Simulation summary

r2SCAN predicts that Cr3Ge (Fm-3m) (remark: doubtful) has a formation enthalpy of 0.02 eV/atom.
HSE06 predicts that Li2ZnBr2I2 (P1) has a CBM effective mass of 0.39 m₀.
HSE06 gives La5CSe4 (I4) a formation enthalpy of -1.80 eV/atom.
TPSS gives LaLuAl2O6 (P4/mmm) (at 3 GPa) a CBM effective mass of 0.48 m₀.
Experimentally, CsBiS2 (β, CsSbS2 type, P21/c) has a band gap of 1.43 eV. HSE06 predicts that CsBiS2 (R3m) has a calculated minimum direct band gap of 2.291 eV and a reciprocal of the direction-averaged inverse hole effective mass of 1.511 m₀.
rVV10 predicts that 1T-NbS2 (at 1.5 GPa) has a density of states within about 0.2 eV of the Fermi energy of 0.629 states/eV per atom and an average band velocity magnitude at E_F of 4.272 10⁵ m/s.
Measurements on Bi2GeO5 (orthorhombic, Cmc21) find an optical gap of 3.35 eV (powder, nanostructure, from absorption edge near 370 nm, nanosheet microflowers, UV-vis diffuse reflectance). HSE06 predicts that Bi2GeO5 (Cmc21) (-2% biaxial strain in the (100) plane) has a calculated minimum direct band gap of 4.063 eV.
In experiments on LiLa2NbO6 (P21/c), a = 5.603, b = 5.763 Å (3.5 K, neutron powder diffraction, on the paper's own axes). HSE06 predicts that double perovskite LiLa2NbO6 (-2.4% biaxial strain in the (001) plane) has a unit-cell parameter a of 5.465 Å, a b of 5.652 Å, a c of 9.770 Å, a ρ of 6.264 g cm⁻³, a mean nearest-neighbour (NN) spacing of 2.060 Å and a shortest La–neighbor distance in the first coordination shell of 2.349 Å.
LDA predicts that GeSi2C2 (R3m) (remark: doubtful: it includes the strain energy of another functional's geometry) has a formation enthalpy of 0.17 eV/atom.
HSE06 gives Li4CoSn2S7 (C2) (remark: doubtful) a CBM effective mass of 1.10 m₀.
TM predicts that Ge3Sn4 (R3c) (remark: doubtful: it includes the strain energy of another functional's geometry) has an E − E(P-3m1) of 19.70 meV per atom.
MVS gives Co3PdPtNi3 (Fmmm) a density of states within about 0.4 eV of the Fermi energy of 1.118 states/eV per atom, a spin polarization near the Fermi level of -78.68 % and a maximum local spin moment of 2.103 μ_B.
PBEsol predicts that FeCo4In5 (P4/mmm) (+1.6% uniaxial strain along [110]) has a mean ε_trans of -0.518 %.
LDA (VWN) gives Ag9InSn2 (P-6m2) a density of states within about 0.4 eV of the Fermi energy of 0.317 states/eV per atom.
r2SCAN predicts that TiRu6Si5 (Cmmm) (+1% uniaxial strain along [010]) has a density of states within about 0.4 eV of the Fermi energy of 0.167 states/eV per atom, an energy relative to the unstrained structure of 1.165 meV per atom and a uniaxial stress σ (positive in tension) of 2.944 GPa.
As measured, unstrained Ga2S3 (Cc) has a volume of 21.34 Å³/atom (294 K, diffraction). PBEsol predicts that Ga2S3 (Cm) (-0.8% uniaxial strain along [001]) has an average volume per atom of 23.6 Å³ per atom.
HSE06 gives BaVMnP2 (I-4m2) (remark: doubtful) a magnetic moment per atom of 0.40 μ_B/atom.
In the lab, ZnS (16-layer polytype, P63mc) at ambient pressure shows a volume of 19.78 Å³/atom (diffraction). PET-MAD-S 1.6+D3(BJ) (machine-learned potential) gives ZnS (P63mc) (at 5 GPa) an average volume per atom of 18.2 Å³ per atom.
r2SCAN+D3(BJ) predicts that Nb3VSe10 (Pm) has an average distance from the Se site to the atoms in its nearest-neighbour shell of 2.501 Å.
r2SCAN predicts that HfPdNiAl (F-43m) (on the lattice of HfPdAuAl) has a magnetic moment per atom of 0.00 μ_B/atom.
Experiment gives C16H6Cl2N4 (P21/c) at ambient pressure a volume of 11.69 Å³/atom (296 K, diffraction). LDA gives C16H6Cl2N4 (P21/c) (at 4 GPa) an average volume per atom of 8.9 Å³ per atom.
GAM predicts that tetragonal YSi2 has a formation enthalpy of -0.45 eV/atom.
rev-vdW-DF2 gives RhNi3Cu3Al (R3m) a density of states within about 0.2 eV of the Fermi energy of 0.795 states/eV per atom.
PBEsol+SOC predicts that MnPd (P4/mmm) (remark: not the ground state; doubtful: the k-mesh, or the interpolation on it, may be too coarse) has a density of states within about 0.2 eV of the Fermi energy of 0.499 states/eV per atom.